Thermal expansion at 300 K, by material and method

hcp Mg. Calculations give 23.25 10⁻⁶/K with LDA, 23.02 10⁻⁶/K with PBEsol and 24.4 10⁻⁶/K with PBE. In the lab it is 26 10⁻⁶/K (hexagonal), 25 10⁻⁶/K (fibre) and 27 10⁻⁶/K (>99% pure).

Mo2C (Pbcn). Calculations give 5.2 10⁻⁶/K with r2SCAN. Measurements give 7.8 10⁻⁶/K (β, orthorhombic) and 8 10⁻⁶/K (orthorhombic).

rutile GeO2. Calculations give 5.3 10⁻⁶/K with r²SCAN, quasi-harmonic to first order, 5.4 10⁻⁶/K with r2SCAN and 5.588 10⁻⁶/K with PBEsol. Experiment gives 4.51 10⁻⁶/K (tetragonal, 300 K, directional average).

rock-salt RbF. Calculations give 37.86 10⁻⁶/K with PBE, 34.53 10⁻⁶/K with PBEsol and 25.01 10⁻⁶/K with LDA. In the lab it is 27 10⁻⁶/K (rock-salt), 34 10⁻⁶/K (NaCl structure, 298 K, dilatometer) and 27.5 10⁻⁶/K (295 K).